Simulation summary

At the EAM (force field) level, orthorhombic NiPdPtCo (Pmmm) shows a K0 of 209 GPa.
At the PBE+D3(BJ)-ATM+SOC level, cubic tantalum (Im-3m) shows a K0 of 206 GPa. Experiment gives Ta (Im-3m) a bulk modulus of 196 GPa (single crystal, 298 K, ultrasonic pulse superposition).
According to MACE-MPA-0 (machine-learned potential), antiperovskite GaCr3N has a K0 of 211 GPa.
At the r²SCAN level, cubic ZnHf (Pm-3m) shows a K0 of 126 GPa.
According to PET-OMAD-S (machine-learned potential), rhombohedral Zn2Mg2SeTe3 (R3m) has a K0 of 43 GPa.
At the MACE-MPA-0 (machine-learned potential) level, rhombohedral Bi5Sb3 (R3m) shows a K0 of 32 GPa.
At the MACE-MPA-0 (machine-learned potential) level, tetragonal PtNa4O4 (I4/m) shows a K0 of 38 GPa.
According to r²SCAN, A-type lutetium oxide has a K0 of 166 GPa. Measurements on Lu2O3 (Ia-3) find a bulk modulus of 139 GPa (293 K).
At the r²SCAN level, tungsten shows a K0 of 330 GPa. In the lab, W (Im-3m) shows a bulk modulus of 311 GPa (293 K).
At the SevenNet-0 (machine-learned potential) level, monoclinic Cu2LuLaO4 (C2/m) shows a K0 of 103 GPa.
According to PET-MAD-S 1.6 (machine-learned potential), monoclinic AlB6N4P3 (Cm) (remark: doubtful: it relaxed to a cell whose proportions differ from the given one's by over 8%) has a K0 of 120 GPa.
At the GGA-PBE level, rhombohedral Mg2AsCl (R3m) shows a K0 of 26 GPa.
At the SevenNet-l3i5 (machine-learned potential) level, monoclinic AlSbP2Cl2 (P2/m) (remark: doubtful: it relaxed to a cell whose proportions differ from the given one's by over 8%) shows a K0 of 45 GPa.
At the WC level, rock-salt LaTe (Fm-3m) shows a K0 of 63 GPa. In the lab, it shows a bulk modulus of 60.6 GPa.
According to PET-OMat-S (machine-learned potential), CdS (Fm-3m) (on the lattice of MnS) has a K0 of 249 GPa. In experiments on unstrained CdS (hexagonal, P63mc), the bulk modulus is 59 GPa (293 K, polycrystal average from single-crystal data).
At the PET-OMat-S (machine-learned potential) level, tetragonal CrWHf2N2 (P4mm) shows a K0 of 256 GPa.
According to PET-MAD-S 1.6 (machine-learned potential), cubic AlTi3Si (Pm-3m) has a K0 of 108 GPa.
According to PET-OMat-S+D3(BJ) (machine-learned potential), monoclinic Hg2SSe (Cc) has a K0 of 50 GPa.
According to PBE+D3(BJ), trigonal ScLaTe3 (P3m1) has a K0 of 25 GPa.
According to MACE-MPA-0 (machine-learned potential), hexagonal MgKBO3 (P63/mmc) has a K0 of 93 GPa.
According to SevenNet-0 (machine-learned potential), In6N5P (Cm) has a K0 of 100 GPa.
At the PET-OMAD-S (machine-learned potential) level, cubic Ta4C3N (Pm-3m) shows a K0 of 309 GPa.
According to revPBE, rock-salt lead selenide (Fm-3m) has a K0 of 43 GPa. In the lab, it shows a bulk modulus of 50 GPa.
According to GGA-PBE, AlGaN2 (P3m1) has a K0 of 183 GPa.
According to MACE-MPA-0 (machine-learned potential), trigonal Pb2GeSe3 (P-3m1) has a K0 of 49 GPa.
At the AM05 level, platinum shows a K0 of 294 GPa. In experiments on it, the bulk modulus is 275.3 GPa.
At the PET-MAD-S 1.6 (machine-learned potential) level, orthorhombic WHfN2 (Ama2) shows a K0 of 287 GPa.
According to GGA-PBEsol, trigonal YLiSeTe (P3m1) has a K0 of 40 GPa.
At the PET-MAD-S 1.6 (machine-learned potential) level, tetragonal TlCsFBr (P4mm) shows a K0 of 15 GPa.
According to MACE-MPA-0 (machine-learned potential), PbSc2B2O7 (R32) has a K0 of 71 GPa.
According to MACE-MPA-0 (machine-learned potential), IrCo2 (P3m1) has a K0 of 262 GPa.
At the MACE-MPA-0 (machine-learned potential) level, Mg2HfSiO6 (R3) shows a K0 of 148 GPa.